Calculated properties

When substitutional As on the S site (As_S) in ordered GeS0.5Se0.5 (space group Pmn21) (25% As substitution) is calculated with rev-vdW-DF2, the calculated widest gap near the Fermi level is 0.700 eV and the calculated gap between filled and empty levels is 0.000 eV. Experiment gives undoped GeS0.5Se0.5 (alloy, Pnma) a band gap of 1.28 eV (optical absorption).
When substitutional Ta on the W site (Ta_W) in ordered W0.5Mo0.5O3 (space group P4mm) (sublattice concentration 1/4) is calculated with GGA-PBE, the calculated widest gap near the Fermi level is 0.488 eV and the calculated gap between filled and empty levels is 0.000 eV.
When tetragonal zirconium oxide sulfide (space group P4/nmm) is calculated with DFT-LDA, the calculated widest gap near the Fermi level is 0.706 eV and the calculated gap between filled and empty levels is 0.706 eV.
When a neutral Mn-on-Ni antisite in MnNiF4 (space group Cmmm) (24-atom cell) is calculated with revPBE, the calculated widest gap near the Fermi level is 1.026 eV and the calculated gap between filled and empty levels is 0.885 eV.